{"compound": "Mg₂SnSiSb₄", "space_group": "I4̄", "method": "rev-vdW-DF2", "calculated lowest direct bandgap [eV]": 0.558}
{"compound": "Tl2Ga2SSe3", "space_group": "P3m1", "method": "r²SCAN", "calculated lowest direct bandgap [eV]": 0.387}
{"compound": "Ga₃AlN₄", "space_group": "Pmc2₁", "experimental value": "Ga3AlN4 (alloy, P63mc): band gap 3.95 eV (film, 106 nm, 300 K, spectroscopic ellipsometry)", "method": "HSE06@PBE", "calculated lowest direct bandgap [eV]": 3.471}
{"compound": "Zr₃HfO₈", "space_group": "P4/mmm", "method": "r²SCAN+SOC", "calculated lowest direct bandgap [eV]": 3.918}